Computed values

SevenNet-0 (machine-learned potential) gives Cu2YMg [P6_3/mmc] a volume of 19 Å3/atom.
AM05 gives Co8MoV [P4/m] (remark: doubtful: it includes the strain energy of another functional's geometry) a formation energy of 0.0 eV/atom.
r2SCAN+D3(BJ)-ATM predicts that C17H15NO4 [P1] has a volume of 9 Å3/atom. Experimentally, it has a volume of 10.02 Å³/atom (293 K, diffraction).
SevenNet-0 (machine-learned potential) predicts that B2Al10AsP7Sb4 [Cm] has a K0 of 66 GPa.
mBJ predicts that Ta2Mg2O7 [C2/m] (ε = -1.5% along [100], all other strain components zero) has a median ħω of optical transitions of 10.50 eV.
r2SCAN+D3(BJ) gives MgV2O2F8 [C2/m] (at 1 GPa) a theoretical minimum direct band gap of 3.641 eV.
DFT (PBEsol) predicts that Pd5Eu [P6/mmm] (under biaxial strain of +0.5% in the (0001) plane) has a lattice strain Δd/d0 of the (0001) planes of -0.394 %.
DFT (PBEsol) predicts that infinite-layer nickelate NiGdO2 (P = 8 GPa) has a length of lattice vector a of 3.776 Å, a unit-cell parameter c of 3.093 Å, a ρ of 9.334 g cm⁻³, an average nearest-neighbor distance ⟨dNN⟩ of 2.026 Å, a shortest Ni–neighbor distance in the first coordination shell of 1.888 Å and a maximum distance from Ni to its first-shell neighbors of 1.888 Å.
r2SCAN meta-GGA gives LaInHgS3 [Cmcm] (-0.5% uniaxial strain along [100]) a volume of 28 Å3/atom.
DFT (PBEsol) predicts that KLiMoO4 [I-4] (on the lattice of KLiCrO4) has a theoretical band gap of 4.6 eV.
DFT (PBEsol) predicts that Ga2Cu2Sr [P4/nmm] has a formation energy of -0.3 eV/atom.
PET-OMAD-S (machine-learned potential) gives AlPt7 [Fm-3m] a longitudinal sound velocity vl (polycrystalline) of 4.175 km s⁻¹, a polycrystalline transverse sound velocity of 1.871 km s⁻¹ and a Debye temperature (elastic) of 255.9 K.
MS1 predicts that Cu4As6N12O [I-43m] has a maximum site-projected spin moment of 0.597 μB.
DFT (PBEsol) predicts that CoRh5 [P4/mmm] (under uniaxial strain of -1% in the [001] direction) has an electronic DOS in a window of about ±0.4 eV centered on the Fermi energy of 1.385 states/eV per atom, a maximum site-projected spin moment of 1.583 μB, an energy difference ΔE with respect to the unstrained lattice of 1.208 meV atom⁻¹ and a uniaxial normal stress (compression negative) of -2.826 GPa.
HSE06 hybrid DFT predicts that InCu2Y2 [P4/mbm] (ε = +2.4% along [110], all other strain components zero) has an electronic DOS in a window of about ±0.2 eV centered on the Fermi energy of 0.658 states/eV per atom, an energy difference ΔE with respect to the unstrained lattice of 3.972 meV atom⁻¹ and a uniaxial normal stress (compression negative) of 2.410 GPa.
r2SCAN-L gives C13H10N4O5 [C2] (P = 2 GPa) a theoretical band gap of 1.7 eV.
optPBE-vdW gives C2H6O6 [P21/c] (at 6 GPa) a volume of 7 Å3/atom. As measured, C2H6O6 (P21/c) at ambient pressure has a volume of 8.76 Å³/atom (diffraction).
r2SCAN+D3(BJ) gives HfTeHI [R3m] (shear strain of +2.25% between the [1-100] and [0001] directions) a hole eff. mass (directional harmonic avg.) of 0.599 m_e, an energy difference ΔE with respect to the unstrained lattice of 0.382 meV atom⁻¹ and a shear stress of 0.249 GPa.
HSE06 hybrid DFT gives NaHg2GaS4 [P1] a theoretical band gap of 1.6 eV.
MACE-MPA-0 (machine-learned potential) gives TiNi2Si6 [Immm] a Voigt–Reuss–Hill shear modulus of 47.23 GPa, a Hill-averaged Young's modulus of 125.4 GPa, a Hill-averaged Poisson ratio of 0.328, a longitudinal sound velocity vl (polycrystalline) of 6.503 km s⁻¹, a polycrystalline transverse sound velocity of 3.291 km s⁻¹ and a Debye temperature (elastic) of 454.4 K.
r2SCAN+D3(BJ) predicts that ScSCl [R3m] has a volume of 28 Å3/atom.
HSE06 hybrid DFT predicts that SnKCs2OF5 [I4mm] has a theoretical minimum direct band gap of 4.713 eV.
r2SCAN meta-GGA predicts that Hg2Zn2S3Te [R3m] (-0.5% biaxial strain in the (11-20) plane) has a length of lattice vector a of 4.074 Å, a unit-cell parameter c of 40.90 Å, a ρ of 6.369 g cm⁻³, an average nearest-neighbor distance ⟨dNN⟩ of 2.440 Å, a shortest Zn–neighbor distance in the first coordination shell of 2.311 Å and a maximum distance from Zn to its first-shell neighbors of 2.451 Å.
DFT (PBEsol) predicts that MgCeNi2P2 [P-3m1] (remark: without LO-TO splitting) has a top zone-centre optical mode of 347 cm⁻¹.